We ran GFN1-xTB (tight binding) on NbW<sub>3</sub>S<sub>7</sub>Se in Cm (ε_[100] = -1%, uniaxial) and found that its density of states N(E) averaged over approximately E<sub>F</sub> ± 0.4 eV is 0.324 states/eV per atom, its energy relative to the unstrained structure is 0.387 meV per atom and its axial stress under uniaxial loading (tensile positive) is -0.714 GPa.
When LiPd2FeO4 in C2/m (+2% biaxial strain in the (010) plane) is calculated with GGA-PBEsol, the density of states N(E) averaged over approximately E<sub>F</sub> ± 0.2 eV is 0.418 states/eV per atom, the spin polarization ratio near the Fermi energy is -17.99 %, the max. atomic spin moment m<sub>s</sub> is 1.910 Bohr magnetons, the energy relative to the unstrained structure is 9.421 meV per atom and the half-trace of the in-plane stress tensor (compression negative) is 7.319 GPa.
We ran DFT-LDA on Mo<sub>2</sub>RhNiAl<sub>4</sub> in R-3m and found that its formation energy per atom is -0.30 eV per atom.
We ran GGA-PBEsol on ordered Hf<sub>0.5</sub>Zr<sub>0.25</sub>Ti<sub>0.25</sub>O<sub>2</sub> in Cm ((010) biaxial strain, ε = -3%) and found that its electron effective mass m* is 0.85 m₀.
We ran GGA-PBEsol on GaAl<sub>2</sub>PAs<sub>2</sub> in Cm ((001) biaxial strain, ε = -0.75%) and found that its calculated band gap E<sub>g</sub> is 1.24 eV.
We ran HSE06@PBE on pyrite-type PtAs<sub>2</sub> and found that its calculated minimum direct energy gap is 1.421 eV.
When Ti<sub>4</sub>C<sub>3</sub>N in R-3m is calculated with GFN1-xTB (tight binding), the atomic volume is 9.7 A^3/atom.
We ran GGA-PBE on half-Heusler HfNiSn in F-43m (-4.5% uniaxial strain along [111]) and found that its energy relative to the unstrained structure is 23.94 meV per atom and its axial stress under uniaxial loading (tensile positive) is -8.934 GPa.
When Au<sub>2</sub>AgSn<sub>3</sub> in R-3c (at the lattice parameters of Au<sub>2</sub>CuSn<sub>3</sub>) is calculated with GGA-PBE, the calculated band gap E<sub>g</sub> is 0.00 eV.
We ran GGA-PBE on Cd<sub>4</sub>Hg<sub>2</sub>SeS<sub>5</sub> in P3m1 (remark: doubtful: it includes the strain energy of another functional's geometry) and found that its formation energy per atom is -0.45 eV per atom.
We ran GGA-PBE on trigonal Te in P3<sub>2</sub>21 and found that its bulk modulus K is 20 GPa. As measured, it has a bulk modulus of 23 GPa (298 K, isothermal).
We ran rSCAN on PdCu<sub>5</sub>Sn<sub>2</sub> in Pmm2 (remark: doubtful: it includes the strain energy of another functional's geometry) and found that its formation energy per atom is -0.08 eV per atom.
We ran GFN1-xTB (tight binding) on BN in P-6m2 (+1.5% biaxial strain in the (0001) plane) and found that its atomic volume is 9.5 A^3/atom. In the lab, unstrained BN (F-43m) shows a volume of 5.91 Å³/atom (diffraction).
When NaLuCo<sub>6</sub>O<sub>8</sub> in R-3 is calculated with r²SCAN, the max. atomic spin moment m<sub>s</sub> is 2.510 Bohr magnetons.
We ran r²SCAN on Ta<sub>3</sub>VC<sub>4</sub> in Pmmm and found that its crystal density is 12.45 g/cm3, its ⟨d<sub>NN</sub>⟩ is 2.181 Å, its lattice parameter a is 3.119 Å, its cell length b is 4.412 Å, its c is 6.222 Å and its average V-site bond length (6 nearest neighbors) is 2.187 Å.
We ran PBE+D3(BJ) on Bi<sub>3</sub>Te<sub>2</sub>Se in P3m1 and found that its formation energy per atom is -0.23 eV per atom.